Simulation summary

With r²SCAN, we obtain for rock-salt scandium nitride a volume of 11.4 A^3/atom. As measured, ScN (Fm-3m) has a volume of 11.46 Å³/atom (diffraction).
With r2SCAN+rVV10, we obtain for tetragonal Sn(101) deposited on orthorhombic Ca2Sn(100) (remark: this method failed a lab check: work of separation) a work of separation of 1.28 J/m2.
Calculations on orthorhombic IrGe(001) deposited on hexagonal Nd2O3(01-11) with r2SCAN+rVV10 yield a shortest film–substrate distance of 1.89 angstrom and an interfacial dipole energy of 1.69 eV.
Calculations on tetragonal Na2HgO2(001) deposited on tetragonal SnO2(110), coincidence cell 2 with r2SCAN+rVV10 yield a work of separation of 0.678 J/m2, a shortest film–substrate distance of 2.41 angstrom and an interfacial dipole energy of -2.52 eV.
With r2SCAN+rVV10, we obtain for orthorhombic Ag2BaSnSe4(010) deposited on cubic InP(111)B a work of separation of 1.15 J/m2, a shortest film–substrate distance of 2.27 angstrom and an interfacial dipole energy of -0.122 eV.
With r2SCAN+rVV10, we obtain for 6H SiC(0001)B deposited on t-HfO2(101) a work of separation of 2.25 J/m2, a shortest film–substrate distance of 1.47 angstrom and an interfacial dipole energy of 0.927 eV.
Calculations on tetragonal InBi(001) deposited on α-W(100) with r2SCAN+rVV10 yield a work of separation of 3.00 J/m2, a shortest film–substrate distance of 2.82 angstrom and a contact potential difference Φ(film) − Φ(substrate) of 0.304 eV.
With r2SCAN+rVV10 with HSE06 band edges, we obtain for NaCl-type NdTe(100) on a hexagonal MoSe2(0001) substrate (remark: this method failed a lab check: a barrier's change between two metals on one substrate; 4f levels left out) an n-type Schottky barrier height of 0.431 eV and a p-type Schottky barrier height of 0.971 eV.
With r2SCAN+rVV10, we obtain for orthorhombic NiSi(001) deposited on tetragonal MgAs4(100) a shortest film–substrate distance of 2.34 angstrom and an interfacial dipole energy of 0.247 eV.
Calculations on Zr2GeTe (R3m) with r²SCAN yield a volume of 22.7 A^3/atom.
Calculations on tetragonal TiGa3(112) deposited on rhombohedral BiAlO3(11-20) with r2SCAN+rVV10 yield a shortest film–substrate distance of 1.86 angstrom and an interfacial dipole energy of -0.120 eV.
Calculations on hexagonal Dy(10-10) deposited on hexagonal AlB2(0001), coincidence cell 2 with r2SCAN+rVV10 yield a work of separation of 4.10 J/m2, a shortest film–substrate distance of 2.42 angstrom and a contact potential difference Φ(film) − Φ(substrate) of -2.59 eV.
With r²SCAN, we obtain for Ba3Hf2O7 (barium hafnium oxide) (I4/mmm, no. 139) a total magnetic moment per atom of 0.00 μ_B/atom.
Calculations on the Ta/CdTe(001) contact with r2SCAN with HSE06 band edges (remark: this method failed a lab check: a barrier's change between two contacts on one III–V crystal; this method failed a lab check: a barrier's change between two nitrides or other such compounds on Si or Ge) yield an n-type Schottky barrier height of 0.578 eV and a p-type Schottky barrier height of 0.665 eV.
With r2SCAN+rVV10 with HSE06 band edges, we obtain for orthorhombic antiperovskite Ca3AsN(110) on top of cubic Si(111), coincidence cell 3 a barrier height for holes going from the film to the substrate of 0.456 eV and a barrier height for electrons going from the substrate to the film of 0.971 eV.
With r2SCAN+rVV10 with HSE06 band edges, we obtain for wurtzite-derived Zn2PN3(100) on top of HfO2(010) [Pbca] a barrier height for holes going from the film to the substrate of 1.06 eV and a barrier height for electrons going from the substrate to the film of -0.738 eV.
With r2SCAN+rVV10 with HSE06 band edges, we obtain for cubic TlBr(110) on top of cubic GaAs(110) a barrier height for holes going from the film to the substrate of -1.61 eV and a barrier height for electrons going from the substrate to the film of -1.07 eV.
Calculations on trigonal CaZn2As2(0001) on top of hexagonal CdSe(10-10) with r2SCAN+rVV10 with HSE06 band edges yield a barrier height for holes going from the film to the substrate of 1.03 eV and a barrier height for electrons going from the substrate to the film of 0.782 eV.
With r2SCAN+rVV10, we obtain for zirconium tin carbide MAX phase a work of adhesion to Zn(0001) (r2SCAN+rVV10) of 3.01 J/m2 and an adhesion-to-cohesion ratio for contact with zinc (0001) at the r²SCAN-rVV10 level of 2.533.
Calculations on orthorhombic Mg2SiO4(010) on top of cubic Sc2O3(100) with r2SCAN+rVV10 with HSE06 band edges yield a barrier height for holes going from the film to the substrate of -1.00 eV and a barrier height for electrons going from the substrate to the film of 0.0932 eV.
With r²SCAN, we obtain for RuO2 on AlGaAs2(110) an interface energy E_int of -4.38 J/m2.
With r2SCAN+rVV10 with HSE06 band edges, we obtain for tetragonal XeF2(101) on top of cubic BaSnO3(100) a barrier height for holes going from the film to the substrate of -2.11 eV and a barrier height for electrons going from the substrate to the film of -0.817 eV.
With HSE06 with spin-orbit coupling where it matters, at 300 K, we obtain for BaZnAsF (P4/nmm) a HSE06 hole DOS mass of 1.19 mₑ.
With r²SCAN, we obtain for Pt3Sn on amorphous HfO2 (remark: a learned potential made the glass; this method failed a lab check: effective work function on HfO₂) an effective metal work function of 4.75 eV.